Calculated properties

compound; symmetry; system; functional; remark; magnetization M [μ_B/atom]; measured
SrRuO3; I4/mcm; +2% uniaxial strain along [001], other dimensions held; r2SCAN; -; 0.40; unstrained SrRuO3 (orthorhombic distorted perovskite (GdFeO3 type), Pnma): saturation moment per atom = 0.28 μB (high-field magnetization)
K2MnH5; No. 123; -; r2SCAN; "not the ground state; doubtful: it relaxed to a cell whose proportions differ from the given one's by over 8%"; 0.00; -
MoVSe4; No. 187; -; HISS; -; 0.17; -
Co2FeSi; Fm-3m; +0.75% biaxial strain in the (001) plane; PBEsol; -; 1.32; unstrained Co2FeSi (L2_1, Fm-3m): saturation moment per atom = 1.5 μB (ordered bulk samples)
CoIrF6; R-3; at 3 GPa; PBEsol; -; 0.50; -
Ta5Fe; No. 123; -2.4% isotropic strain within the (100) plane; HSEsol; -; 0.08; -
MoVTe4; No. 187; ε = -4.5% along [1-100], all other strain components zero; r2SCAN+rVV10; -; 0.17; -
Eu3Mg2Cu2P4; No. 164; using the Ba3Mg2Cu2P4 cell parameters; LDA; -; 1.91; -